Calculated properties

AM05 gives a neutral indium-on-tellurium antisite in Pd₇InBi₂Te₂ (I4/mmm) (24 atoms per supercell, pure elements as reference) (remark: doubtful: it includes the strain energy of another functional's geometry) a formation energy of 0.10 eV.

DFT (PBEsol) gives VZnHgGa (Pmmm) a K0 of 128 GPa.

DFT (PBEsol) predicts that In2SnS (I-42d) has a minimum optical phonon frequency ω_min at the Γ point (imaginary modes negative) of 36.73 cm⁻¹.

DFT (PBEsol) gives CeRu₂CP (Cmcm) a cell parameter a of 3.819 Å, a unit-cell edge length b of 10.96 Å, a c lattice constant of 7.002 Å, a ρ_calc of 8.736 g/cc, an avg. NN distance rNN of 2.137 Å and an average distance d_avg from Ce to the 4 nearest atoms of 2.646 Å. Experiment gives it a = 3.89 Å (on the paper's own axes).

HISS predicts that the (010) surface of Cd3ZnS3Te (Cm) (6.2 Å film) (remark: doubtful: it includes the strain energy of another functional's geometry) has a γ_surf of 0.31 J m-2.

optB88-vdW gives a neutral vanadium-on-gold antisite in V₄AuSiC₂ (P-6m2) (32 atoms per supercell, pure elements as reference) (remark: doubtful: it includes the strain energy of another functional's geometry) a formation energy of 0.16 eV.

WC predicts that the Au₂Ag (1 0 0) surface (Pnma) (d_slab = 11.6 Å) (remark: doubtful: the k-mesh, or the interpolation on it, may be too coarse) has a work function Φ of 4.75 eV.

r²SCAN-L predicts that Mn substituting for Si in Zn2SiO4-V (Imma) (1 in 4) has a net μ_spin per cell of 3 Bohr magnetons and a largest atomic spin magnetic moment of 2.582 Bohr magnetons.

DFT-LDA gives a slab model of the (10-10) surface of VIrGa (with a thickness of about 12 Å, orientation given in the ordered crystal's own axes) a work function Φ of 4.91 eV.

DFT-LDA gives Cr₂Mn₃Al (P4/mmm) a DOS near EF (about ±0.4 eV) of 0.922 states/eV per atom.

DFT (PBEsol) predicts that FePt₂Au (R-3m) has a C12 of 173.2 GPa, a C13 of 155.7 GPa, a C33 of 312.9 GPa, a C44 of 38.91 GPa, a largest atomic spin magnetic moment of 2.985 Bohr magnetons and a ν_VRH of 0.367.

r2SCAN meta-GGA predicts that the SrIn₂P₂ (11-20) surface (R-3m) (d_slab = 6.1 Å) has an avg. NN distance rNN of 2.601 Å, a distance between the top and bottom atomic planes of the slab of 4.280 Å and a shortest interatomic distance d_min of 2.431 Å.

DFT (PBEsol) gives LiAgSc₂Se₄ (I-4) a ΔHf of -1.15 eV per atom.

r²SCAN+D3(BJ) predicts that S substituting for N (site 1 of 3) in Hf2Zr4CN5 (Pmmm) (1 in 20) has a DOS near EF (about ±0.4 eV) of 0.308 states/eV per atom.

DFT (PBEsol) predicts that L12 Pt₃Ag (Pm-3m) has a DOS near EF (about ±0.4 eV) of 0.888 states/eV per atom.

TM gives a neutral Fe-on-Rh antisite in Fe2RhAu (P4/mmm) (32-atom cell, from the pure elements) (remark: doubtful: it includes the strain energy of another functional's geometry) a formation energy of 0.44 eV.

MS1 gives a free-standing 2D crystal of CuAsO₂ (P-1) (3L) a theoretical band gap of 1.43 eV.

WC gives Hf₄Zr₃Ti₃Cu₂ (R-3m) a DOS near EF (about ±0.4 eV) of 1.360 states/eV per atom.

r2SCAN meta-GGA gives CaZnPH (P6₃mc) a volume per atom of 16.6 Å³ per atom.

HSE06 hybrid DFT predicts that the Fe₂Co₂Al₇ (0 1 0) surface (C2/m) (d_slab = 7.4 Å) has a net spin moment of 0.64 μB/atom.

HSE06 hybrid DFT predicts that the (010) surface of AgGaTe2 (P21/c) (4.1 Å film) has a theoretical band gap of 2.63 eV. In experiments on bulk AgGaTe2 (chalcopyrite, I-42d), the band gap is 1.32 eV (direct).

DFT (PBEsol) gives a slab model of the (111) surface of K₂TcCl₆ (approximately 11 Å thick, with Cs on the outermost K sites) a DOS near EF (about ±0.2 eV) of 1.292 states/eV per atom.

SevenNet-l3i5 (machine-learned potential) gives Hf2Zr4Pt3AuNi2Al6 (Cm) a ΔHf of -0.85 eV per atom.

r2SCAN meta-GGA gives the (10-10) surface of Sc3MnAl3Si2 (P-62m) (22.8 Å film) (remark: not the ground state) a work function Φ of 3.35 eV.